[r2SCAN] V3CrSnTe8 [R3m, #160]: lattice constant a = 7.981 Å, lattice constant c = 20.26 Å
[r2SCAN] MgCd4S2Se3 [Cm], Cl substituting for S (next to 4 Cd), 1 in 6: lattice constant a = 7.384 Å, lattice constant b = 4.266 Å, lattice constant c = 17.59 Å, mean distance from the doped site to its 4 nearest neighbours = 2.789 Å, change in volume per atom = 2.064 %
[r2SCAN] A15 Mo3Al [Pm-3n], Pb substituting for Mo, 1 in 24: lattice constant a = 4.979 Å, mean distance from the doped site to its 14 nearest neighbours = 2.952 Å, change in volume per atom = 1.994 %
[r2SCAN] Mg2Cd2Se3Te [Cm, #8], Tl incorporated on the Cd sublattice (next to 4 Se), 1 of 8 replaced: lattice constant a = 14.56 Å, lattice constant b = 4.385 Å, lattice constant c = 7.552 Å, mean distance from the doped site to its 4 nearest neighbours = 2.894 Å, change in volume per atom = 1.644 %
[HSE06] K5AuI4 [I4/mmm, #139]: lattice constant a = 5.020 Å, lattice constant c = 35.46 Å, density = 3.346 g/cm³, mean distance to the nearest neighbour = 3.515 Å, shortest distance between two atoms = 3.470 Å
[r2SCAN] ordered Zr2Ga0.5Al0.5 [P4/mcc, #124]: lattice constant a = 6.767 Å, lattice constant c = 5.423 Å
[r2SCAN] wurtzite boron phosphide, Sn incorporated on the P sublattice, 1 of 18 replaced: lattice constant a = 3.209 Å, lattice constant c = 5.346 Å, mean distance from the doped site to its 4 nearest neighbours = 2.190 Å, change in volume per atom = 2.424 %
[r2SCAN] FrZnAs [P63/mmc, #194], Cd incorporated on the Zn sublattice, 1 of 8 replaced: lattice constant a = 4.303 Å, lattice constant c = 12.12 Å, mean distance from the doped site to its 3 nearest neighbours = 2.589 Å, change in volume per atom = 1.872 %
[HSE06] YScTe3 [P21/m]: lattice constant a = 7.297 Å, lattice constant b = 4.248 Å, lattice constant c = 10.92 Å, density = 5.181 g/cm³, mean distance to the nearest neighbour = 2.934 Å, β of the conventional cell = 101.8 °
[PBEsol] LaZnPO [R-3m, #166], Mg incorporated on the Zn sublattice, 1 of 8 replaced: lattice constant a = 4.013 Å, lattice constant c = 31.15 Å, mean distance from the doped site to its 4 nearest neighbours = 2.500 Å, change in volume per atom = 0.958 %
[r2SCAN] BaCuSb [P63/mmc]: lattice constant a = 4.584 Å, lattice constant c = 9.625 Å [measured: a = 4.614, c = 9.412 Å (BeZrSi type)]
[r2SCAN] Rb3KZn2Sn2 [Pm, #6]: lattice constant a = 6.826 Å, lattice constant b = 6.612 Å, lattice constant c = 7.156 Å
[PBEsol] Ni13Au3 [Amm2], Li substituting for Au (next to 2 Au and 10 Ni), 1 in 6: lattice constant a = 7.056 Å, lattice constant b = 7.201 Å, lattice constant c = 7.231 Å, mean distance from the doped site to its 12 nearest neighbours = 2.516 Å, change in volume per atom = -1.895 %
[PBEsol] K2Ag2ZrS4 [C2, #5]: lattice constant a = 5.945 Å, lattice constant b = 12.98 Å, lattice constant c = 5.930 Å
[r2SCAN] W4MoSi10 [C2/m]: lattice constant a = 8.441 Å, lattice constant b = 3.212 Å, lattice constant c = 15.03 Å, density = 9.173 g/cm³, mean distance to the nearest neighbour = 2.588 Å, β of the conventional cell = 98.92 °
[HSE06] KInAs [P-1]: lattice constant a = 11.15 Å, lattice constant b = 4.348 Å, lattice constant c = 7.900 Å, density = 4.040 g/cm³, mean distance to the nearest neighbour = 2.921 Å, mean distance from As to its 3 nearest neighbours = 2.743 Å
[r2SCAN] Cs3RbCd2Pb2 [Pm]: lattice constant a = 7.306 Å, lattice constant b = 7.006 Å, lattice constant c = 7.644 Å
[HSE06] Rb2Mg3GeP4 [C222, #21]: lattice constant a = 5.990 Å, lattice constant b = 14.42 Å, lattice constant c = 5.997 Å
[r2SCAN] ordered Sn0.375Ge0.375Si0.25 [Pm, #6], Tl incorporated on the Sn sublattice (next to 2 Ge, 1 Si and 1 Sn), 1 of 12 replaced: lattice constant a = 7.319 Å, lattice constant b = 4.201 Å, lattice constant c = 7.321 Å, mean distance from the doped site to its 4 nearest neighbours = 2.637 Å, change in volume per atom = 0.211 %
[PBEsol] MgYAl4, (100) film, about 9 Å thick ({11-20} on the underlying hexagonal axes): lattice constant a = 6.448 Å, lattice constant b = 8.097 Å, mean distance to the nearest neighbour = 2.795 Å, height between the outermost atoms = 6.999 Å
[r2SCAN] ZrCu4Al8 [C2/m]: lattice constant a = 10.01 Å, lattice constant b = 8.613 Å, lattice constant c = 5.050 Å
[r2SCAN] SrFe2NAs [Cmcm, #63]: lattice constant a = 3.900 Å, lattice constant b = 10.61 Å, lattice constant c = 6.822 Å
[PBEsol] MoAl5 [R-3c, #167]: lattice constant a = 4.914 Å, lattice constant c = 26.14 Å [measured: a = 4.951, c = 26.23 Å (diffraction)]
[PBEsol] TiCoPtAl [I-4m2, #119], vanadium incorporated on the Ti sublattice, 1 of 8 replaced: lattice constant a = 3.892 Å, lattice constant c = 7.037 Å, mean distance from the doped site to its 12 nearest neighbours = 2.646 Å, change in volume per atom = -0.482 %
[r2SCAN] TcSi [P213], Al substituting for Si, 1 in 16: lattice constant a = 4.752 Å, mean distance from the doped site to its 13 nearest neighbours = 2.736 Å, change in volume per atom = 0.452 %
[r2SCAN] TiMnSb [P4/nmm, #129]: lattice constant a = 4.122 Å, lattice constant c = 6.059 Å, density = 7.244 g/cm³, mean distance to the nearest neighbour = 2.567 Å, shortest distance between two atoms = 2.535 Å
[r2SCAN] ordered GaAs0.6Sb0.4 [Cm, #8], Ge incorporated on the Sb sublattice, 1 of 6 replaced: lattice constant a = 7.106 Å, lattice constant b = 20.63 Å, lattice constant c = 4.103 Å, mean distance from the doped site to its 4 nearest neighbours = 2.435 Å, change in volume per atom = -1.666 %
[r2SCAN] CsNaC2 [Pbcm], N substituting for C (5-fold site), 1 in 16: lattice constant a = 8.135 Å, lattice constant b = 6.991 Å, lattice constant c = 6.533 Å, mean distance from the doped site to its nearest neighbour = 1.209 Å, change in volume per atom = -0.677 %
[r2SCAN] MgFeBi2O6 [R3, #146], Sn incorporated on the Bi sublattice (site 2 of 2), 1 of 8 replaced: lattice constant a = 5.510 Å, lattice constant c = 13.85 Å, mean distance from the doped site to its 6 nearest neighbours = 2.124 Å, change in volume per atom = -0.757 %
[r2SCAN] BaScSi [P4/nmm, #129]: lattice constant a = 4.849 Å, lattice constant c = 7.451 Å, density = 3.987 g/cm³, mean distance to the nearest neighbour = 3.000 Å, shortest distance between two atoms = 2.767 Å
[r2SCAN] Sc5Se8 [C2/m]: lattice constant a = 12.66 Å, lattice constant b = 7.723 Å, lattice constant c = 9.092 Å
[PBEsol] ordered Mg0.5Cd0.5S, thin film exposing the (010) face, around 13 Å in thickness: lattice constant a = 3.752 Å, lattice constant b = 7.510 Å, mean distance to the nearest neighbour = 2.595 Å, height between the outermost atoms = 10.75 Å